First-principles data

| formula | symmetry | system | method | volume [Å³ per atom] | experimental value |
|---|---|---|---|---|---|
| CuAu-ordered InGaSb2 | - | - | DFT-PBEsol | 31.4 | - |
| SrSnS3 | P63mc | - | DFT-PBE | 26.6 | - |
| LiCaGa | P-6m2 | - | DFT (r2SCAN) | 23.3 | - |
| Cd3ZnS3Se | P3m1, trigonal | - | PET-OMat-S (machine-learned potential) | 25.5 | - |
| V4C | Pm-3m, cubic | - | DFT-PBEsol | 12.2 | - |
| TiS | F-43m, cubic | - | PET-OMat-S (machine-learned potential) | 20.2 | TiS (R-3m): volume 14.86 Å³/atom (diffraction) |
| HfZrTi2O8 | Pmm2, orthorhombic | - | DFT-PBEsol | 10.4 | - |
| TbMn9In2 | P63/mmc | - | DFT-PBE | 14.9 | - |
| Pd3NiSi4 | R3, rhombohedral | - | MACE-MPA-0 (machine-learned potential) | 13.5 | - |
| KAg2PS4 | I-42m | - | PET-MAD-S 1.6 (machine-learned potential) | 22.7 | volume 22.56 Å³/atom (diffraction) |
| PtNi2TeO6 | R3, rhombohedral | [11-20] axis strained uniaxially by -2.4% | DFT-PBE | 11.5 | - |
| orthorhombic ZnSiN2 | - | - | DFT (r2SCAN) | 10.3 | - |